Simulation summary

DFT (r2SCAN) predicts that VS [P63/mmc] has a thermal expansion at 300 K (a) of 10.0 ppm/K, a thermal expansion at 300 K (b) of 10.0 ppm/K and a thermal expansion at 300 K (c) of 10.3 ppm/K.

r2SCAN+rVV10 gives tetragonal PbO a thermal expansion at 300 K (a) of 11.9 ppm/K, a thermal expansion at 300 K (b) of 11.9 ppm/K and a thermal expansion at 300 K (c) of 24.0 ppm/K.

DFT (r2SCAN) predicts that SrPtIn2 [Cmcm] has a thermal expansion at 300 K (a) of 11.6 ppm/K, a thermal expansion at 300 K (b) of 19.3 ppm/K and a thermal expansion at 300 K (c) of 15.3 ppm/K.

DFT (r2SCAN) predicts that ilmenite-type CaSnO3 has a thermal expansion at 300 K (a) of 5.5 ppm/K, a thermal expansion at 300 K (b) of 5.5 ppm/K and a thermal expansion at 300 K (c) of 9.5 ppm/K.

r2SCAN+rVV10 gives ε-MoO3 a thermal expansion at 300 K (a) of 3.0 ppm/K, a thermal expansion at 300 K (b) of -1.2 ppm/K and a thermal expansion at 300 K (c) of 44.0 ppm/K.

r2SCAN+rVV10 predicts that Ga2Te5 [I4/m] has a thermal expansion at 300 K (a) of 13.2 ppm/K, a thermal expansion at 300 K (b) of 13.2 ppm/K and a thermal expansion at 300 K (c) of 9.7 ppm/K.

DFT (r2SCAN) predicts that Cu2ScO4 [I4_1/a] has a thermal expansion at 300 K (a) of 7.8 ppm/K, a thermal expansion at 300 K (b) of 7.8 ppm/K and a thermal expansion at 300 K (c) of 7.9 ppm/K.

r2SCAN+U gives 2H-CuFeO2 [P6_3/mmc] a thermal expansion at 300 K (a) of 9.2 ppm/K, a thermal expansion at 300 K (b) of 9.2 ppm/K and a thermal expansion at 300 K (c) of -0.1 ppm/K.

DFT (r2SCAN) predicts that TiRu3O8 [Immm] has a thermal expansion at 300 K (a) of 8.2 ppm/K, a thermal expansion at 300 K (b) of 3.7 ppm/K and a thermal expansion at 300 K (c) of 2.3 ppm/K.

DFT (r2SCAN) predicts that MgGeAs2 [I-42d] has a thermal expansion at 300 K (a) of 7.5 ppm/K, a thermal expansion at 300 K (b) of 7.5 ppm/K and a thermal expansion at 300 K (c) of 1.7 ppm/K.

DFT (r2SCAN) predicts that Ba3Si4 [P4_2/mnm] has a thermal expansion at 300 K (a) of 18.2 ppm/K, a thermal expansion at 300 K (b) of 18.2 ppm/K and a thermal expansion at 300 K (c) of 2.5 ppm/K.

r2SCAN+U gives majindeite (Mg2Mo3O8) a thermal expansion at 300 K (a) of 5.3 ppm/K, a thermal expansion at 300 K (b) of 5.3 ppm/K and a thermal expansion at 300 K (c) of 6.7 ppm/K.

r2SCAN+rVV10 gives CdSnP2 chalcopyrite a thermal expansion at 300 K (a) of 5.3 ppm/K, a thermal expansion at 300 K (b) of 5.3 ppm/K and a thermal expansion at 300 K (c) of 3.2 ppm/K.

DFT (r2SCAN) predicts that SrAl4O7 [C2/c] has a thermal expansion at 300 K (a) of 2.2 ppm/K, a thermal expansion at 300 K (b) of 4.3 ppm/K and a thermal expansion at 300 K (c) of 3.0 ppm/K.

As measured, InSb (F-43m) has a linear thermal expansion coefficient of 4.9 10⁻⁶/K (293 to 333 K). As measured, InSb (I, F-43m) has a linear thermal expansion coefficient of 5.04 10⁻⁶/K (single crystal, 300 K). r2SCAN+rVV10 predicts that wurtzite InSb [P6_3mc] has a thermal expansion at 300 K (a) of 4.8 ppm/K, a thermal expansion at 300 K (b) of 4.8 ppm/K and a thermal expansion at 300 K (c) of 5.4 ppm/K.

DFT (r2SCAN) predicts that ordered Hg0.25Zn0.75O [Pmn2_1] has a thermal expansion at 300 K (a) of 4.0 ppm/K, a thermal expansion at 300 K (b) of 3.0 ppm/K and a thermal expansion at 300 K (c) of 3.6 ppm/K.

r2SCAN+rVV10 gives β-SeO2 [Pmc2_1] a thermal expansion at 300 K (a) of 15.7 ppm/K, a thermal expansion at 300 K (b) of 8.8 ppm/K and a thermal expansion at 300 K (c) of 63.0 ppm/K.

DFT (r2SCAN) predicts that BaGd2O4 [Pnma] has a thermal expansion at 300 K (a) of 13.3 ppm/K, a thermal expansion at 300 K (b) of 8.6 ppm/K and a thermal expansion at 300 K (c) of 8.5 ppm/K.

In experiments on PbO2 (P42/mnm), the linear thermal expansion coefficient is 8.4 10⁻⁶/K (rutile, in the basal plane, 298 K) and the linear thermal expansion coefficient is 9.3 10⁻⁶/K (along c, 300 K). DFT (r2SCAN) predicts that beta-PbO2 [P42/mnm] has a thermal expansion at 300 K (a) of 3.1 ppm/K, a thermal expansion at 300 K (b) of 3.1 ppm/K and a thermal expansion at 300 K (c) of 6.8 ppm/K.

DFT (r2SCAN) predicts that AgTi2(PO4)3 [R-3c] has a thermal expansion at 300 K (a) of -6.2 ppm/K, a thermal expansion at 300 K (b) of -6.2 ppm/K and a thermal expansion at 300 K (c) of 12.9 ppm/K.

DFT (r2SCAN) gives IrGe [Pnma] a thermal expansion at 300 K (a) of 10.1 ppm/K, a thermal expansion at 300 K (b) of 5.2 ppm/K and a thermal expansion at 300 K (c) of 10.2 ppm/K.

Experimentally, AlAs (F-43m) has a linear thermal expansion coefficient of 5.2 10⁻⁶/K (300 K). Experimentally, AlAs (sphalerite, F-43m) has a linear thermal expansion coefficient of 5.2 10⁻⁶/K (300 to 1100 K, mean, from lattice parameter data). DFT (r2SCAN) gives B8 AlAs a thermal expansion at 300 K (a) of 9.8 ppm/K, a thermal expansion at 300 K (b) of 9.8 ppm/K and a thermal expansion at 300 K (c) of 25.0 ppm/K.

DFT (r2SCAN) gives ordered BeTe0.5Se0.5 [I-42d] a thermal expansion at 300 K (a) of 7.8 ppm/K, a thermal expansion at 300 K (b) of 7.8 ppm/K and a thermal expansion at 300 K (c) of 8.6 ppm/K.

r2SCAN+rVV10 predicts that ordered W0.75Mo0.25Se2 [P-6m2] has a thermal expansion at 300 K (a) of 6.6 ppm/K, a thermal expansion at 300 K (b) of 6.6 ppm/K and a thermal expansion at 300 K (c) of 9.9 ppm/K.

r2SCAN+rVV10 gives β-GaS [P63/mmc] a thermal expansion at 300 K (a) of 7.5 ppm/K, a thermal expansion at 300 K (b) of 7.5 ppm/K and a thermal expansion at 300 K (c) of 12.9 ppm/K.

When Bi2Se3 (R-3m) is measured, the linear thermal expansion coefficient is 11 10⁻⁶/K (in the basal plane, 270 K, powder X-ray diffraction) and the linear thermal expansion coefficient is 19 10⁻⁶/K (along c, 270 K, powder X-ray diffraction). r2SCAN+rVV10 gives rhombohedral Bi2Se3 a thermal expansion at 300 K (a) of 13.4 ppm/K, a thermal expansion at 300 K (b) of 13.4 ppm/K and a thermal expansion at 300 K (c) of 16.7 ppm/K.

When TaN (P-62m) is measured, the linear thermal expansion coefficient is 3.2 10⁻⁶/K (ε, hexagonal). DFT (r2SCAN) gives ε-TaN [P-62m] a thermal expansion at 300 K (a) of 3.4 ppm/K, a thermal expansion at 300 K (b) of 3.4 ppm/K and a thermal expansion at 300 K (c) of 5.4 ppm/K.

DFT (r2SCAN) gives β-Sr2SiO4 [P2_1/c] a thermal expansion at 300 K (a) of 4.8 ppm/K, a thermal expansion at 300 K (b) of 10.2 ppm/K and a thermal expansion at 300 K (c) of 27.0 ppm/K.

r2SCAN+rVV10 predicts that 1T-ZrSe2 [P-3m1] has a thermal expansion at 300 K (a) of 11.2 ppm/K, a thermal expansion at 300 K (b) of 11.2 ppm/K and a thermal expansion at 300 K (c) of 20.0 ppm/K.

In the lab, W2C (phase not stated) shows a linear thermal expansion coefficient of 5.8 10⁻⁶/K (290 to 543 K) and a linear thermal expansion coefficient of 8.1 10⁻⁶/K (along c). DFT (r2SCAN) gives epsilon-W2C a thermal expansion at 300 K (a) of 5.6 ppm/K, a thermal expansion at 300 K (b) of 5.6 ppm/K and a thermal expansion at 300 K (c) of 5.2 ppm/K.

DFT (r2SCAN) gives Ti3B4 [Immm] a thermal expansion at 300 K (a) of 4.9 ppm/K, a thermal expansion at 300 K (b) of 6.4 ppm/K and a thermal expansion at 300 K (c) of 5.3 ppm/K.

DFT (r2SCAN) gives ZnGaAlO4 [Imma] a thermal expansion at 300 K (a) of 6.3 ppm/K, a thermal expansion at 300 K (b) of 5.7 ppm/K and a thermal expansion at 300 K (c) of 6.7 ppm/K.